According to GGA-PBEsol, cubic Cu₂O (dicopper oxide) (No. 224) (+0.8% (001) biaxial strain) has a volume of 12.8 Å³/atom. As measured, unstrained Cu2O (Pn-3m) has a volume of 12.97 Å³/atom (diffraction).
According to SCAN, monoclinic Si₄GeSn₃ (No. 8) (biaxially strained by -4.5% in the (001) plane, cell otherwise fixed) has a theoretical band gap of 0.00 eV.
At the SevenNet-0+D3(BJ) (machine-learned potential) level, cubic MgZnGa₄O₈ (No. 216) shows a formation energy of -2.06 eV/atom.
At the AM05 level, β-brass (CuZn) (No. 221) shows a density of states within about 0.4 eV of the Fermi level of 0.253 states/eV per atom.
At the SCAN level, cubic SbRb₃ shows a mean electron effective mass of 0.15 m_e.
At the GGA-PBE level, rhombohedral Co₄SiGe₃ (No. 146) (+1% (0001) biaxial strain) shows a volume of 12.2 Å³/atom.
According to GGA-PBEsol, TiNbRu4Al2 (P4/mmm) (+1% biaxial strain in the (001) plane) has a volume of 14.2 Å³/atom.
According to MACE-MPA-0+D3(BJ) (machine-learned potential), rhombohedral RbLaS₂ (No. 166) (ε_[0001] = -0.8%, uniaxial) has a volume of 29.9 Å³/atom. When unstrained RbLaS2 (R-3m) is measured, the volume is 30.54 Å³/atom (293 K, diffraction).
At the LAK level, orthorhombic Ta₂O₅ (tantalum(V) oxide) (No. 59) shows a hole mass (harmonic mean over directions) of 2.207 m_e.
According to B3PW91, w-boron nitride (No. 186) (biaxially strained by -2.25% in the (0001) plane, cell otherwise fixed) has a theoretical smallest direct gap of 10.13 eV. In the lab, BN (hexagonal (layered), P63/mmc) shows a smallest direct gap of 6.42 eV (film, 300 K, photocurrent excitation spectroscopy).
According to HSE06@PBE, tetragonal zirconium oxide (P = 7.5 GPa) has a theoretical band gap of 6.04 eV. In the lab, ZrO2 (tetragonal, P42/nmc) at ambient pressure shows a band gap of 5.8 eV.
According to GGA-PBE, rhombohedral Li₄NaF₅ (No. 166) has a density of 2.621 g/cm³, a mean distance to the nearest neighbour of 2.082 Å, a lattice constant a of 2.958 Å, a lattice constant c of 36.55 Å and a mean distance from the Na site to its 6 nearest neighbours of 2.247 Å.